First-principles data

r²SCAN predicts that CaPb(CO<sub>3</sub>)<sub>2</sub> (P2<sub>1</sub>/c, monoclinic) has an average volume per atom of 13.2 Å^3/atom.
r²SCAN predicts that HfCuAg<sub>2</sub> (P4/nmm, tetragonal) has an average volume per atom of 17.1 Å^3/atom.
HSE06+D3 gives HfMoO<sub>5</sub> (P2<sub>1</sub>/c, monoclinic) an average volume per atom of 12.0 Å^3/atom.
r²SCAN gives Li<sub>5</sub>CoO<sub>4</sub> (P2/c, monoclinic) an average volume per atom of 7.7 Å^3/atom.
r²SCAN gives WFeSi (Pnma, orthorhombic) an average volume per atom of 12.9 Å^3/atom.
r²SCAN predicts that AgGeF<sub>3</sub> (P2<sub>1</sub>/c, monoclinic) has an average volume per atom of 17.2 Å^3/atom.
r2SCAN+rVV10 predicts that CaGeP<sub>2</sub> (I-42d, tetragonal) has an average volume per atom of 22.7 Å^3/atom.
r²SCAN gives CaGaSb<sub>2</sub> (Pbam, orthorhombic) an average volume per atom of 29.4 Å^3/atom.
r2SCAN+rVV10 predicts that HfZrSn2O6 (P21/c) has an average volume per atom of 13.8 Å^3/atom.
r2SCAN+rVV10 gives Bi<sub>2</sub>Cu<sub>2</sub>Se<sub>5</sub> (R-3m, rhombohedral) an average volume per atom of 24.8 Å^3/atom.
r²SCAN gives V<sub>3</sub>W<sub>5</sub>Cu<sub>2</sub> (P4/nmm, tetragonal) an average volume per atom of 14.2 Å^3/atom.
r²SCAN gives BaMgSn<sub>2</sub>Se<sub>6</sub> (Pccn, orthorhombic) (no spin) an average volume per atom of 33.4 Å^3/atom.
r²SCAN gives SrCu<sub>2</sub>Sn<sub>2</sub>Bi<sub>4</sub> (P2<sub>1</sub>/m, monoclinic) an average volume per atom of 28.5 Å^3/atom.
r²SCAN gives V4Si (P213) an average volume per atom of 13.2 Å^3/atom.
r²SCAN gives LaAlGe<sub>3</sub> (R-3m, rhombohedral) an average volume per atom of 23.8 Å^3/atom.
r2SCAN+rVV10 gives MnCoAsF (P4/nmm, tetragonal) an average volume per atom of 13.1 Å^3/atom.
r²SCAN predicts that CuAsS (Imm2, orthorhombic) has an average volume per atom of 19.3 Å^3/atom. In experiments on CuAsS (Pnma), the volume is 19.35 Å³/atom (298 K, diffraction).
r²SCAN gives Ti<sub>3</sub>Mn<sub>2</sub>H<sub>2</sub> (I4/mmm, tetragonal) an average volume per atom of 11.3 Å^3/atom.
r²SCAN gives ThFe<sub>2</sub>As<sub>2</sub> (I4/mmm, tetragonal) an average volume per atom of 18.2 Å^3/atom.
r²SCAN gives BaLaNbO5 (P-1) an average volume per atom of 15.8 Å^3/atom.
r2SCAN+U gives VAs<sub>2</sub>O<sub>5</sub> (Cmc2<sub>1</sub>, orthorhombic) an average volume per atom of 14.7 Å^3/atom.
r2SCAN+U predicts that BaCo<sub>2</sub>GeO<sub>6</sub> (R-3c, rhombohedral) has an average volume per atom of 13.0 Å^3/atom.
r2SCAN+rVV10 gives SnSe<sub>2</sub> (Pa-3, cubic) an average volume per atom of 29.0 Å^3/atom. As measured, SnSe2 (P-3m1) has a volume of 25.73 Å³/atom (diffraction).
r2SCAN+U predicts that MnScThO<sub>5</sub> (P-1, triclinic) has an average volume per atom of 12.4 Å^3/atom.
r²SCAN predicts that NaSbBrF<sub>3</sub> (R32, rhombohedral) has an average volume per atom of 21.1 Å^3/atom.
r2SCAN+U+rVV10 predicts that AlTiSe<sub>3</sub> (P2<sub>1</sub>/m, monoclinic) has an average volume per atom of 23.4 Å^3/atom.
r²SCAN gives ZnSc<sub>2</sub>S<sub>4</sub> (Imma, orthorhombic) an average volume per atom of 19.9 Å^3/atom.
r²SCAN predicts that MgMnSn (P4/nmm, tetragonal) has an average volume per atom of 20.9 Å^3/atom.
r²SCAN predicts that Y<sub>9</sub>C (P6<sub>3</sub>/mmc, hexagonal) has an average volume per atom of 31.0 Å^3/atom.
r2SCAN+rVV10 predicts that WBi<sub>3</sub> (P-3m1, trigonal) has an average volume per atom of 30.3 Å^3/atom.
r2SCAN+rVV10 predicts that Bi2Zn2Mn3In4Te8 (P-3m1) has an average volume per atom of 32.5 Å^3/atom.
r2SCAN+rVV10 predicts that Ni4Pd (R-3m) has an average volume per atom of 11.5 Å^3/atom.